| Crystal | Space group | System | experimental value | Method | Remark | Result |
|---|---|---|---|---|---|---|
| CaMgGe | P4/nmm | - | - | hybrid DFT (HSE06) | - | highest phonon frequency at q = 0 for the cell used in the calculation 306.4 cm^-1 |
| tetragonal VNi intermetallic | P4/nmm | - | - | r2SCAN+rVV10 | - | density of electronic states g(E) within roughly 0.4 eV on either side of the Fermi level 0.856 states/eV per atom |
| tetragonal YZr2N3 (yttrium zirconium nitride) | I4/mmm | biaxially strained by -0.5% in the (001) plane | - | r2SCAN+SOC | - | density of electronic states g(E) within roughly 0.2 eV on either side of the Fermi level 0.256 states/eV per atom; E(ε) − E(0) 1.088 meV per atom; mean in-plane stress (negative in compression) -2.726 GPa |
| tetragonal TiTa2Al2 intermetallic | P4/mbm | - | - | hybrid DFT (HSE06) | - | wavenumber of the lowest-lying optical phonon at the Brillouin zone centre (negative if imaginary) 98.96 cm^-1 |
| 2H-CuO2Sc | P63/mmc | uniaxially strained by -2% along [1-100] | - | r2SCAN+D3(BJ)-ATM | - | static dielectric constant κ 12.1 |
| NbRuCo2 | P4/mmm | +1.5% shear strain between [001] and [110] | - | PET-MAD-S 1.6 (machine-learned potential) | without LO-TO splitting | highest Γ-point phonon frequency 253 cm^-1 |
| cubic NaAg3ZrSe4 (sodium silver zirconium selenide) | P-43m | - | - | DFT-PBEsol | - | incompressibility 36 GPa |
| monoclinic RbCsK3F5 (rubidium cesium potassium fluoride) | Cm | - | - | DFT (r2SCAN) | - | highest phonon frequency at q = 0 for the cell used in the calculation 253.9 cm^-1; energy relative to the composition-weighted average of RbK4F5 and RbCs4F5 in their C2/m forms 14.38 meV per atom |
| trigonal Cd5MgS2Te4 | P3m1 | - | - | DFT (r2SCAN) | - | ΔEf -0.71 eV per atom |
| rhombohedral CIn2O | R-3m | - | - | DFT (r2SCAN) | - | wavenumber of the lowest-lying optical phonon at the Brillouin zone centre (negative if imaginary) 49.63 cm^-1 |
| tetragonal ScZrIr2 intermetallic | P4/mmm | - | - | DFT (LDA) | - | V/N 16.4 A^3/atom |
| orthorhombic Be2CdSSe2 | Cmc21 | constrained to the Be2ZnSSe2 lattice | - | PBE0 | - | calculated energy band gap 4.55 eV |
| monoclinic Cd5MgS4Se2 | Cm | - | - | DFT (r2SCAN) | - | static dielectric constant κ 8.7 |
| tetragonal CuAuIn4 intermetallic | P4/mmm | - | - | DFT-PBEsol | - | V/N 21.9 A^3/atom |
| orthorhombic YScAg2S4 (yttrium scandium silver sulfide) | Cmm2 | - | - | PET-MAD-S 1.6 (machine-learned potential) | - | V/N 20.6 A^3/atom |
| cubic CGa2Gd6O | Fm-3m | - | - | DFT-PBEsol | - | density of electronic states g(E) within roughly 0.4 eV on either side of the Fermi level 0.810 states/eV per atom; spin polarisation in the vicinity of the Fermi level -52.52 %; Hill-averaged shear modulus GH 55.19 GPa; Young's modulus E in the Hill approximation 135.4 GPa; highest phonon frequency at q = 0 for the cell used in the calculation 469.1 cm^-1; highest spin moment of any atom 6.932 Bohr magnetons |
| orthorhombic CGe2Si5 | Pmm2 | - | - | DFT (LDA) | - | V/N 17.4 A^3/atom |
| cubic NaCaCoH6 (sodium calcium cobalt hydride) | F-43m | - | - | evGW0@r2SCAN | - | calculated energy band gap 4.08 eV |
| 1T-PdS2 | - | constrained to the PdSe2 lattice | PdS2 (Pbca): highest zone-centre phonon 482 cm⁻¹ (film, 10 nm, polarized Raman) | rVV10 | without LO-TO splitting | highest Γ-point phonon frequency 279 cm^-1 |
| tetragonal TaPt intermetallic | P4/nmm | - | - | PET-OMat-S (machine-learned potential) | without LO-TO splitting | highest Γ-point phonon frequency 186 cm^-1 |
| cubic Ba2RuInO6 (barium ruthenium indium oxide) | Fm-3m | +1.5% (111) biaxial strain, out-of-plane dimension fixed | - | hybrid DFT (HSE06) | not the ground state | calculated energy band gap 2.40 eV |
| rhombohedral InScZnO4 (indium scandium zinc oxide) | R3m | - | - | DFT-PBEsol | without LO-TO splitting | highest Γ-point phonon frequency 626 cm^-1 |
| tetragonal ordered CdSe0.5Te0.5 | P-4m2 | -2.25% axial strain along [001] at fixed cross-section | - | DFT (r2SCAN) | - | nearest-neighbor distance averaged over all atoms 2.699 Å; smallest first-neighbour distance of tellurium 2.794 Å; d_max from Te to its first coordination shell 2.794 Å |
| Au2CdSiSe4 | I-42m | - | - | DFT (LDA) | - | wavenumber of the lowest-lying optical phonon at the Brillouin zone centre (negative if imaginary) -32.91 cm^-1 |